DFT results

[r²SCAN+rVV10] Y₂GeSe₄ (Fd3̄m): density ρ = 4.68 g/cm3, signed distance to the hull of all other phases (positive above) = 91 meV/atom, E_coh = 4.90 eV atom⁻¹
[r2SCAN] SrNi₁₀P₆ (Pnma), interstitial hydrogen atom (Hᵢ): H binding energy (one added atom) = -0.70 eV, V(host + one H atom) − V(host) = 2.4 Å^3, ΔM_tot of the cell on adding one H atom = 0.00 μ_B
[r2SCAN] A15 Nb3Os (Pm-3n): density ρ = 11.43 g/cm3, signed distance to the hull of all other phases (positive above) = -60 meV/atom, E_coh = 7.16 eV atom⁻¹, DOS(EF) = 0.65 per eV per atom; vs experiment: density = 11.59 g/cm³
[r²SCANh] IrGa₃ (P4₂/n): formation energy from the elements = -0.45 eV atom⁻¹; vs experiment: IrGa3 (P42/mnm): formation enthalpy = -165 kJ/mol (298 K, direct synthesis calorimetry)
[HSE06] Ba₃Sb₂O₈ (R3̄m): calculated minimum vertical gap between the valence and conduction bands = 4.67 eV
[the study of adsorption in HSE06+D4 (starting from r²SCAN's structures)] SrPt₂Al₃(113̄) surface (C2/m): Cl adsorption energy (HSE06+D4) = -2.16 eV, ΔE_ads(OH) at the HSE06-D4 level = -1.97 eV, chlorine adsorption energy minus OH adsorption energy from HSE06 with the D4 dispersion correction = -0.19 eV
[r²SCAN+rVV10] columbite CaNb₂O₆: incompressibility = 113 GPa
[vdW-DF-cx] Sb4(CO4)(PO4)3 (Cm): formation energy from the elements = -1.68 eV atom⁻¹
[r²SCAN+rVV10] Cu3AsS4 (Pmn21): density ρ = 4.58 g/cm3, signed distance to the hull of all other phases (positive above) = 25 meV/atom, E_coh = 3.76 eV atom⁻¹; vs experiment: density = 4.463 g/cm³ (enargite, 299 K)
[r²SCAN+rVV10] ZrIn₁₅As₁₆ (I4̄2m) (remark: the magnetic order is undecided): magnetic moment per atom = 0.03 Bohr magnetons per atom
[GW (G0W0@r²SCAN)] gamma-Li₂BeSiO₄, start: r²SCAN: calculated band gap = 9.44 eV
[r2SCAN] Li₇Ag₂₄ (P4/mmm), no spin: density ρ = 8.33 g/cm3, E_coh = 2.66 eV atom⁻¹, DOS(EF) = 0.265 per eV per atom
[an optimally tuned hybrid with spin-orbit coupling] Si19Te8 (R3c): calculated band gap = 1.26 eV
[the study of a defect in DD-RSH-CAM (with r²SCAN+rVV10's lattice and size correction)] cristobalite-like GeSe₂ (I4̄2d), interstitial carbon atom (Cᵢ): DD-RSH-CAM donor ionization energy = 2.23 eV, defect acceptor ionization energy EA − EV from DD-RSH-CAM = 2.27 eV, DD-RSH-CAM depth of the defect's deepest level from the nearer band edge = 0.77 eV
[r2SCAN] Mn₉Ga₇ (P4mm): incompressibility = 94 GPa
[r2SCAN] Ac5Pt2O12 (C2/m): magnetic moment per atom = 0.05 Bohr magnetons per atom
[r2SCAN] BaCaGa₄O₈(211) surface (Imm2): surface energy σ = 1.26 J/m2
[BEEF-vdW] Cu₂ZrSn (P6₃/mmc): atomic volume = 17.5 Å^3/atom
[the study of a defect (r²SCAN, against HSE06's band edges)] Cu4Mo5O17 (P-1), As on O's site: mid-gap defect formation energy in the most favourable chemical-potential limit = 3.44 eV
[HSE06] AgMnF₄ (P2₁/c): calculated minimum vertical gap between the valence and conduction bands = 3.64 eV, density ρ = 4.58 g/cm3, signed distance to the hull of all other phases (positive above) = -11 meV/atom
[a hydrogen-like model (on r²SCAN+rVV10's band mass)] Sc₂Te₃ (Fddd), tellurium vacancy defect (Vac_{Te}) (remark: a hydrogen-like estimate): distance of the deepest anion-vacancy transition level from the closest band edge in HSE06 = 0.04 eV, HSE06 donor ionization energy = 0.01 eV
[HSE06] Li5Nb6O18 (P1): formation energy from the elements = -2.58 eV atom⁻¹
[r²SCAN+rVV10] Sr₂Cu₂In (R3̄m): incompressibility = 32 GPa
[r2SCAN] pseudobrookite-type Ti₃O₅: formation energy from the elements = -3.24 eV atom⁻¹; vs experiment: Ti3O5 (C2/m): formation enthalpy = -3.1834 eV/atom (298 K)